First-principles data

compound & space group & system & theory & remark & result & experiment \\
\hline
hexagonal Sr3B2Mn3O12 & P-62m, hexagonal & - & DFT (r2SCAN) & - & magnetic moment 0.45 μB per atom & - \\
ordered W0.5Mo0.5O3 & - & sheet, in-plane ε_xx = ε_yy = -0.8% & HSE06@PBE & doubtful & ionization energy 9.24 eV & - \\
hexagonal TiZn2 & P63/mmc, hexagonal & - & TPSS & - & magnetic moment 0.42 μB per atom & - \\
Ta3AlC2 MAX phase & - & ε_biax = +0.75% in the (10-10) plane & DFT (PBEsol) & - & density of states within about 0.4 eV of the Fermi level 0.198 states/eV per atom; energy relative to the unstrained cell 2.202 meV/atom; mean in-plane stress, positive in tension 3.654 GPa & - \\
B2 PdCu & Pm-3m, cubic & - & DFT (PBEsol) & - & volume 13.0 Å³ per atom & volume 13.34 Å³/atom (diffraction) \\
trigonal Zn3In2S6 & P3m1, trigonal & - & hybrid DFT (HSE06) & - & calculated smallest direct gap 0.706 eV & band gap 2.8 eV (optical absorption) \\
tetragonal Nb2Cr2CN & P4mm, tetragonal & -2.25% biaxial strain in (001), no Poisson relaxation & DFT (r2SCAN) & - & density of states within about 0.2 eV of the Fermi level 0.345 states/eV per atom; energy relative to the unstrained cell 29.56 meV/atom; mean in-plane stress, positive in tension -19.73 GPa & - \\
half-Heusler HfNiSi & - & 16 GPa & PET-OMat-S+D3(BJ) (machine-learned potential) & - & volume 14.4 Å³ per atom & - \\